formula & space group & functional & cell volume per atom [Å³/atom] & expt. \\
\hline
ZrTiTe$_{3}$ & Cmc2$_{1}$ & r²SCAN+rVV10 & 28 & - \\
RhIrSe$_{6}$ & P$\bar{1}$ & r²SCAN & 21 & - \\
MnIr$_{3}$ & Pmmm & r²SCAN & 14 & - \\
TaCrIr$_{2}$ & I4/mmm & r²SCAN & 15 & - \\
GdAg$_{2}$ & I4/mmm & r²SCAN & 22 & volume 21.84 Å³/atom (diffraction) \\
GeSe$_{2}$ & Ibam & r²SCAN+rVV10 & 29 & - \\
CaLa3Au4 & I4/mmm & r²SCAN & 26 & - \\
Zr$_{3}$Fe$_{8}$Al & P3m1 & r²SCAN & 14 & - \\